Calculations on Hg4SSe2Te (P-4m2) with GAM (remark: without LO-TO splitting) yield a maximum zone-center phonon frequency (no LO-TO splitting) of 191 cm⁻¹.

Calculations on ZrPt2S2Te4 (P3m1) ((0001) plane strained biaxially by +0.75%) with BEEF-vdW yield an average DOS within approximately ±0.2 eV of the Fermi level of 0.428 states/eV per atom, an energy difference ΔE with respect to the unstrained lattice of 0.846 meV/atom and a half-trace of the in-plane stress tensor (compression negative) of 0.505 GPa.

With r²SCAN+rVV10, we obtain for Pt8Sn (I4/mmm) a mean atomic volume of 15.5 Å^3/atom.

Calculations on yttrium palladium cadmium germanide (YPdCdGe2) (F222) with HSE06 yield an average DOS within approximately ±0.4 eV of the Fermi level of 0.192 states/eV per atom.

Calculations on niobium nickel boride (NbNiB) (P-62m) with PBEsol yield a G_Hill of 138.6 GPa, a Young's modulus (Voigt–Reuss–Hill average) of 355.6 GPa, a c11 of 424.7 GPa, a c12 of 182.3 GPa, a c13 of 206.5 GPa and a c33 of 414.9 GPa.

Calculations on Sc3NiGa3Si2 (P-62m) with WC yield a calculated bandgap energy of 0.00 eV.

Calculations on potassium copper iridium hydride (K2CuIrH6) (P-3m1) ((0001) plane strained biaxially by +0.5%) with PBEsol+SOC yield a mean atomic volume of 13.8 Å^3/atom.

Calculations on Mg2PdAuAl (C2/c) with PBEsol yield an aggregate shear-wave velocity V_S of 2.274 km/s and a θ_D^el of 290.1 K.

Calculations on intermetallic Zr5Ru3 (P4/mmm) with r2SCAN yield a calculated density of 8.473 g/cm3, an average distance from each atom to its closest neighbor of 2.827 Å, a lattice parameter a of 3.279 Å, a cell length c of 13.84 Å and an average distance from the Zr site to its first coordination shell of 3.089 Å.

With PET-OMAD-S (machine-learned potential), we obtain for calcium gallium silicide (Ca2Ga3Si) (Cm) a ΔH_f of -0.49 eV/atom.

With PBEsol, we obtain for Tl2TeSeO6F2 (Pm) a mean atomic volume of 16.6 Å^3/atom.

Calculations on intermetallic TiNbZn (Imm2) with PBEsol (remark: without LO-TO splitting) yield a maximum zone-center phonon frequency (no LO-TO splitting) of 248 cm⁻¹.

With rSCAN, we obtain for 2H beta-CuCNS (+3.6% [0001]/[1-100] shear strain) a calculated bandgap energy of 2.20 eV. In the lab, unstrained CuCNS (P63mc) shows a band gap of 3.6 eV.

Calculations on barium titanium niobium oxide (Ba2TiNbO6) (Fm-3m) (pressure: 4 GPa) with PBEsol yield a calculated bandgap energy of 0.00 eV.

Calculations on Cu2Ga2Te3S (C2) with PBEsol (remark: without LO-TO splitting) yield a maximum zone-center phonon frequency (no LO-TO splitting) of 304 cm⁻¹.

Calculations on FrNa2AsO4 (I-42m) with r2SCAN yield a ΔH_f of -1.81 eV/atom.

With PBEsol, we obtain for Zr4Rh4Bi3Sb (P-43m) an electron effective mass m* of 1.61 m_e.

Calculations on LiNbO3-type MgTiO3 (R3c) with PBEsol yield an electron effective mass m* of 1.81 m_e.

Calculations on calcium rhodium gallium silicide (CaRh2GaSi) (I4mm) with PET-OMat-S (machine-learned potential) yield a c44 of 49.71 GPa, a ν_H of 0.281, a longitudinal wave velocity of the polycrystalline aggregate of 5.103 km/s, an aggregate shear-wave velocity V_S of 2.819 km/s and a θ_D^el of 358.1 K.

Calculations on intermetallic ReAg8 (I4/mmm) with MACE-MPA-0 (machine-learned potential) yield a ΔH_f of 0.39 eV/atom.

With OFR2, we obtain for intermetallic Pd3In (Pm-3m) ((111) plane strained biaxially by -0.75%) a mean atomic volume of 15.6 Å^3/atom.

With r²SCAN+D3(BJ), we obtain for TaWS3Te (P3m1) (ε_[1-100] = +3%, uniaxial) a lowest optical phonon frequency at Γ (imaginary shown as negative) of 22.15 cm⁻¹.

With HISS, we obtain for Ta3Mn3Ir3Al2Tl (Imm2) ((001) plane strained biaxially by -0.75%) a calculated bandgap energy of 1.35 eV.

Calculations on PbAg2Se2 (P-3m1) with DD-r²SCANH yield a calculated smallest valence-to-conduction band gap at the same k-point of 0.990 eV.

Calculations on In3Al3N2As4 (P3m1) with MACE-MPA-0 (machine-learned potential) yield a mean atomic volume of 21.6 Å^3/atom.

Calculations on rhodium silicide (RhSi2) (Fm-3m) with vdW-DF2 yield a c44 of 8.08 GPa, an intraband plasma frequency ω_p (isotropic average) of 6.021 eV, an orientation-averaged ρλ product of 11.09 10⁻¹⁶ Ω m², a ν_H of 0.471, a longitudinal wave velocity of the polycrystalline aggregate of 4.841 km/s and an aggregate shear-wave velocity V_S of 1.126 km/s.

Calculations on gold bromide (AuBr3) (P-1) (pressure: 1.5 GPa) with HSE06+D3 yield a maximum first-shell bond length around gold of 2.480 Å and a volume change of -12.14 %.

Calculations on FeRh2Sn (I4/mmm) with PBEsol (remark: not the ground state) yield a mean atomic volume of 14.6 Å^3/atom.

With PET-MAD-S 1.6 (machine-learned potential), we obtain for magnesium lead tin sulfide (Mg2Pb2SnS5) (R3m) (pressure: 4 GPa) a mean atomic volume of 21.3 Å^3/atom.

With r2SCAN, we obtain for silver hafnium tungsten oxide (Ag2HfWO6) (R-3) an electron effective mass m* of 0.52 m_e.

With HSE06, we obtain for indium gallium aluminum arsenide (InGa3AlAs5) (R3m) a calculated smallest valence-to-conduction band gap at the same k-point of 0.921 eV.

With r2SCAN, we obtain for hexagonal CdTe a lowest optical phonon frequency at Γ (imaginary shown as negative) of 28.31 cm⁻¹.